Calculations on Zr4Cu4HgGe (space group Cmmm) with SevenNet-0 (machine-learned potential) yield a shear modulus (VRH average) of 28.71 GPa and a Young's modulus (Voigt–Reuss–Hill average) of 80.49 GPa.
With MACE-MPA-0 (machine-learned potential), we obtain for MgZnSe2 (space group P3m1) a shear modulus (VRH average) of 19.84 GPa, a Young's modulus (Voigt–Reuss–Hill average) of 52.53 GPa, an elastic stiffness c11 of 79.00 GPa, an elastic stiffness c12 of 39.52 GPa, an elastic stiffness c13 of 30.53 GPa and an elastic stiffness c33 of 87.71 GPa.
With PBE, we obtain for HK (space group Fm3̄m, No. 225) a shear modulus (VRH average) of 10.65 GPa, a Young's modulus (Voigt–Reuss–Hill average) of 25.46 GPa, an elastic stiffness c11 of 28.75 GPa, an elastic stiffness c12 of 6.48 GPa and an elastic stiffness c44 of 10.35 GPa.
With PBE, we obtain for TlInPAs (space group Pmm2) (remark: doubtful) a shear modulus (VRH average) of 23.76 GPa, a Young's modulus (Voigt–Reuss–Hill average) of 60.99 GPa, a Poisson's ratio (Voigt–Reuss–Hill average) of 0.283, a longitudinal sound velocity v_l (polycrystalline) of 3.603 km s⁻¹, a polycrystalline transverse sound velocity of 1.981 km s⁻¹ and a Θ_D (elastic) of 213.6 K.
Calculations on wurtzite GaP (space group P63mc) with r²SCAN yield a shear modulus (VRH average) of 58.25 GPa, a Young's modulus (Voigt–Reuss–Hill average) of 143.2 GPa, an elastic stiffness c11 of 173.6 GPa, an elastic stiffness c12 of 54.30 GPa and an elastic stiffness c13 of 35.44 GPa. When GaP (F-43m) is measured, the shear modulus is 56.5 GPa and the Young's modulus is 140 GPa.
With PET-MAD-S 1.6 (machine-learned potential), we obtain for Mg₂S₄SeZn₃ (space group R3m, No. 160) a shear modulus (VRH average) of 26.10 GPa, a Young's modulus (Voigt–Reuss–Hill average) of 69.01 GPa, a Poisson's ratio (Voigt–Reuss–Hill average) of 0.322, a longitudinal sound velocity v_l (polycrystalline) of 5.332 km s⁻¹, a polycrystalline transverse sound velocity of 2.732 km s⁻¹ and a Θ_D (elastic) of 327.9 K.
Calculations on ordered CdI₁.₅Cl₀.₅ (space group R3̄m, No. 166) with vdW-DF-cx yield a shear modulus (VRH average) of 9.48 GPa, a Young's modulus (Voigt–Reuss–Hill average) of 24.23 GPa, an elastic stiffness c11 of 45.52 GPa, an elastic stiffness c12 of 16.06 GPa and an elastic stiffness c13 of 8.51 GPa.
Calculations on MgHg2S3 (space group P3m1) with PBEsol yield a shear modulus (VRH average) of 16.33 GPa, a Young's modulus (Voigt–Reuss–Hill average) of 44.84 GPa, an elastic stiffness c11 of 88.55 GPa, an elastic stiffness c12 of 49.54 GPa and an elastic stiffness c13 of 41.65 GPa.
With GFN1-xTB (tight binding), we obtain for TiVC2 (space group Imma) a shear modulus (VRH average) of 125.4 GPa, a Young's modulus (Voigt–Reuss–Hill average) of 321.6 GPa, a maximum zone-centre vibrational frequency of the computational cell of 636.9 cm^-1, a relative energy E_rel (reference: R3̄m ordering) of -14.22 meV atom⁻¹, a Poisson's ratio (Voigt–Reuss–Hill average) of 0.283 and a longitudinal sound velocity v_l (polycrystalline) of 8.574 km s⁻¹.
With PBEsol, we obtain for cubic O₃PbZr (space group Pm3̄m, No. 221) a shear modulus (VRH average) of 82.99 GPa, a Young's modulus (Voigt–Reuss–Hill average) of 214.1 GPa, an elastic stiffness c11 of 326.6 GPa, an elastic stiffness c12 of 91.54 GPa and an elastic stiffness c44 of 65.56 GPa. Experiment gives it a C11 of 212.3 GPa (cubic perovskite, single crystal, paraelectric phase, about 151 K above the antiferroelectric transition, Brillouin light scattering) and a C44 of 71.3 GPa (cubic perovskite, single crystal, paraelectric phase, about 151 K above the antiferroelectric transition, Brillouin light scattering).
With SevenNet-l3i5 (machine-learned potential), we obtain for CoSn (space group Pm-3m) a shear modulus (VRH average) of 25.43 GPa, a Young's modulus (Voigt–Reuss–Hill average) of 72.34 GPa, an elastic stiffness c11 of 172.9 GPa, an elastic stiffness c12 of 145.7 GPa, an elastic stiffness c44 of 38.61 GPa and a Poisson's ratio (Voigt–Reuss–Hill average) of 0.422.
With PET-OMAD-S (machine-learned potential), we obtain for CSi₉ (space group I4̄m2, No. 119) a shear modulus (VRH average) of 57.77 GPa, a Young's modulus (Voigt–Reuss–Hill average) of 145.6 GPa, an elastic stiffness c11 of 184.8 GPa, an elastic stiffness c12 of 48.35 GPa, an elastic stiffness c13 of 68.52 GPa and an elastic stiffness c33 of 170.9 GPa.
With MACE-MPA-0 (machine-learned potential), we obtain for O₈Ti₃V (space group C2/m, No. 12) a shear modulus (VRH average) of 96.69 GPa, a Young's modulus (Voigt–Reuss–Hill average) of 249.4 GPa, a Poisson's ratio (Voigt–Reuss–Hill average) of 0.290, a longitudinal sound velocity v_l (polycrystalline) of 8.828 km s⁻¹, a polycrystalline transverse sound velocity of 4.802 km s⁻¹ and a Θ_D (elastic) of 725.0 K.
With PET-MAD-S 1.6 (machine-learned potential), we obtain for Al₃Nb₂Ti₃ (space group P6₃/mcm, No. 193) a shear modulus (VRH average) of 55.74 GPa, a Young's modulus (Voigt–Reuss–Hill average) of 144.2 GPa, an elastic stiffness c11 of 215.1 GPa, an elastic stiffness c12 of 86.89 GPa, an elastic stiffness c13 of 68.37 GPa and an elastic stiffness c33 of 178.6 GPa.
Calculations on HfO₄Si (space group Cmmm, No. 65) with PBE yield a shear modulus (VRH average) of 128.9 GPa and a Young's modulus (Voigt–Reuss–Hill average) of 327.5 GPa. Experiment gives HfO4Si (I41/amd) a Young's modulus of 297 GPa (powder, nanoindentation).
With PET-OMat-S (machine-learned potential), we obtain for TaZr (space group Pm3̄m, No. 221) a shear modulus (VRH average) of 8.64 GPa, a Young's modulus (Voigt–Reuss–Hill average) of 25.29 GPa, a ΔE (vs. P3̄m1 phase) of -37.15 meV atom⁻¹ and a Poisson's ratio (Voigt–Reuss–Hill average) of 0.464.
Calculations on Pb3SnTi2O9 (space group P4mm) with SevenNet-l3i5 (machine-learned potential) yield a shear modulus (VRH average) of 19.76 GPa, a Young's modulus (Voigt–Reuss–Hill average) of 53.85 GPa, an elastic stiffness c11 of 169.7 GPa, an elastic stiffness c12 of 85.36 GPa, an elastic stiffness c13 of 47.87 GPa and an elastic stiffness c33 of 47.74 GPa.
Calculations on Co₃Pd (space group C2/m, No. 12) with EAM (force field) yield a shear modulus (VRH average) of 56.43 GPa, a Young's modulus (Voigt–Reuss–Hill average) of 152.9 GPa, a Poisson's ratio (Voigt–Reuss–Hill average) of 0.354, a longitudinal sound velocity v_l (polycrystalline) of 5.111 km s⁻¹, a polycrystalline transverse sound velocity of 2.427 km s⁻¹ and a Θ_D (elastic) of 352.4 K.
Calculations on CoGePd (space group P6̄2m, No. 189) with SevenNet-l3i5 (machine-learned potential) yield a shear modulus (VRH average) of 36.81 GPa, a Young's modulus (Voigt–Reuss–Hill average) of 102.8 GPa, an elastic stiffness c11 of 205.3 GPa, an elastic stiffness c12 of 134.6 GPa, an elastic stiffness c13 of 153.1 GPa and an elastic stiffness c33 of 197.6 GPa.
With PBEsol+D3(BJ), we obtain for zinc-blende CdSe a shear modulus (VRH average) of 12.55 GPa, a Young's modulus (Voigt–Reuss–Hill average) of 35.16 GPa, an elastic stiffness c11 of 66.58 GPa, an elastic stiffness c12 of 54.86 GPa and an elastic stiffness c44 of 20.78 GPa. Measurements on CdSe (F-43m) find a Young's modulus of 53 GPa (film, on GaSb (211)B substrate, nanoindentation). Measurements on CdSe (P63mc) find a shear modulus of 15.3 GPa.
With MACE-MPA-0 (machine-learned potential), we obtain for Bi₂CoFeO₆ (space group R3, No. 146) a shear modulus (VRH average) of 35.61 GPa, a Young's modulus (Voigt–Reuss–Hill average) of 91.81 GPa, an elastic stiffness c11 of 162.6 GPa, an elastic stiffness c12 of 85.29 GPa, an elastic stiffness c13 of 27.35 GPa and an elastic stiffness c33 of 95.32 GPa.
With PET-OMAD-S (machine-learned potential), we obtain for ordered Sn₀.₁₂₅Si₀.₈₇₅C (space group Pm, No. 6) a shear modulus (VRH average) of 152.6 GPa, a Young's modulus (Voigt–Reuss–Hill average) of 365.4 GPa, a Poisson's ratio (Voigt–Reuss–Hill average) of 0.197, a theoretical Vickers hardness (H_v, empirical model) of 23.05 GPa, a longitudinal sound velocity v_l (polycrystalline) of 10.20 km s⁻¹ and a polycrystalline transverse sound velocity of 6.268 km s⁻¹.
With PET-OMat-S (machine-learned potential), we obtain for HfTiB2 (space group P21/m) a shear modulus (VRH average) of 154.5 GPa, a Young's modulus (Voigt–Reuss–Hill average) of 362.6 GPa, a Poisson's ratio (Voigt–Reuss–Hill average) of 0.173, a longitudinal sound velocity v_l (polycrystalline) of 6.718 km s⁻¹, a polycrystalline transverse sound velocity of 4.223 km s⁻¹ and a Θ_D (elastic) of 606.6 K.
With AM05, we obtain for NiO (space group R3̄m, No. 166) a shear modulus (VRH average) of 74.77 GPa, a Young's modulus (Voigt–Reuss–Hill average) of 201.9 GPa, an elastic stiffness c11 of 327.6 GPa, an elastic stiffness c12 of 171.1 GPa, an elastic stiffness c13 of 187.7 GPa and an elastic stiffness c33 of 273.9 GPa. Experiment gives NiO (R-3m) a shear modulus of 90.77 GPa (298 K, Voigt-Reuss-Hill average of measured pseudocubic elastic constants) and a Young's modulus of 231.9 GPa (single crystal, 298 K, Voigt-Reuss-Hill average of measured pseudocubic elastic constants).